Crystal; Space group; Case; Functional; Theoretical band gap [eV]; experimental value
Mg₄ZnSe₅; #160; at 1.5 GPa; HISS; 3.58; -
FePt; P4/mmm; on the lattice of TaPt; HSE06 hybrid DFT; 0.00; -
ScNi₂Al; #194; -; DFT (PBEsol); 0.00; -
Sr₂PtO₄; #65; on the lattice of Ca2PtO4; HSE06 hybrid DFT; 2.47; -
PbHg₃ZnS₅; #160; on the lattice of CdHg3ZnS5; HSE06 hybrid DFT; 1.14; -
Rh3CoGa2; P-3m1; -; DFT (PBEsol); 0.00; -
SnGeO2; P4/nmm; +2% uniaxial strain along [100]; r2SCAN meta-GGA; 0.89; -
Hf2ZrVN4; Pmm2; -; BLYP; 0.00; -
InGaPSb; #156; -; HISS; 0.94; -
MgTiPtZn; #216; -; HSE12s; 0.00; -
scheelite-type scandium vanadate; #88; -; PBEsol+SOC; 2.37; ScVO4 (I41/amd): optical gap 3.49 eV (77 K, lowest band of the luminescence excitation spectrum)
RbNa5H6; P-62m; -; RS-DDH; 4.54; -